Task: estimate the PBEsol result for orthorhombic-II zirconium(IV) oxide.
Answer: volume 10 Å³/atom
Measurements on ZrO2 (P21/c) find a volume of 11.88 Å³/atom (diffraction).

Q: What does vdW-DF-C09 give for CaCdZnS₃ (P3m1) ((0001) in-plane biaxial strain of -1%)?
A: The volume is 25 Å³/atom.

Task: estimate the PET-OMAD-S (machine-learned potential) result for CsLaS₂ (R3̄m).
Answer: volume 31 Å³/atom

Q: What does SevenNet-0 (machine-learned potential) give for ScAlN₂ (P3m1)?
A: The volume is 12 Å³/atom.

Task: estimate the PBEsol result for OsCoNiSi₆ (P3m1).
Answer: volume 14 Å³/atom

Task: estimate the MACE-MPA-0 (machine-learned potential) result for Bi₂RuFeO₆ (R3) (remark: not the ground state).
Answer: volume 13 Å³/atom

Q: What does PET-OMAD-S (machine-learned potential) give for Pb3Sn3STe5 (Pmmm) (+1.5% uniaxial strain along [001])?
A: The volume is 31 Å³/atom.

Q: What does MACE-MPA-0 (machine-learned potential) give for Zr₃Ti₄N₇ (R3m) (ε_[0001] = +1.5%, uniaxial)?
A: The volume is 11 Å³/atom.